Simulation summary

Within r²SCAN+U, a statistically disordered mixed crystal of Ni$_{0.625}$Zn$_{0.375}$TiO$_{3}$ in R-3, No. 148 is found to have a V/N of 10.2 Å³ per atom.
Ta$_{2}$RhS$_{6}$ in C2/m, No. 12 was studied in r²SCAN+rVV10, where its V/N equals 19.2 Å³ per atom.
NiRhBO5 in Cc was studied in r2SCAN, where its V/N equals 9.5 Å³ per atom.
A statistically disordered mixed crystal of Ta$_{2}$Ni$_{0.75}$Si$_{0.25}$ in I4/mcm, No. 140 was studied in r2SCAN, where its V/N equals 15.6 Å³ per atom.
Within r²SCAN+U, BaVOF4 in Fdd2 is found to have a V/N of 14.3 Å³ per atom. In experiments on it, the volume is 14.40 Å³/atom (diffraction).
Hf$_{3}$CN$_{2}$ in Immm, No. 71 was studied in r2SCAN, where its V/N equals 11.9 Å³ per atom.
ordered Mg$_{0.5}$Cd$_{0.5}$Te in Pmc2$_{1}$, No. 26 was studied in r²SCAN+rVV10, where its V/N equals 34.0 Å³ per atom.
Sr2Co2O5 in Cc was studied in r2SCAN, where its V/N equals 13.3 Å³ per atom. As measured, Sr2Co2O5 (Ima2) has a volume of 13.36 Å³/atom (diffraction).
Within r2SCAN, a statistically disordered mixed crystal of Mg$_{2}$Si$_{0.257}$Sn$_{0.743}$ in Fm-3m, No. 225 is found to have a V/N of 24.6 Å³ per atom.
ortho-II YBCO6.5 was studied in r2SCAN, where its V/N equals 13.9 Å³ per atom. Measurements on it find a volume of 13.92 Å³/atom (diffraction).
Zr$_{5}$C$_{4}$O in R-3m, No. 166 was studied in r2SCAN, where its V/N equals 12.9 Å³ per atom.
Within r2SCAN, a statistically disordered mixed crystal of YSi$_{0.5}$Co$_{0.5}$ in Cmcm, No. 63 is found to have a V/N of 21.6 Å³ per atom.
The random-alloy phase of Cu2HgSnTe2S2 in I-42m, tetragonal was studied in r²SCAN+rVV10, where its V/N equals 25.1 Å³ per atom.
Within r2SCAN, a random alloy of Ba0.65Sr0.35MoO4 in I41/a is found to have a V/N of 16.0 Å³ per atom.
Within r²SCAN+rVV10, a statistically disordered mixed crystal of Ge$_{0.933}$Ru$_{0.067}$Te in R3m, No. 160 is found to have a V/N of 26.3 Å³ per atom.
AcVGe$_{3}$ in P6$_{3}$/mmc, No. 194 was studied in r2SCAN, where its V/N equals 20.9 Å³ per atom.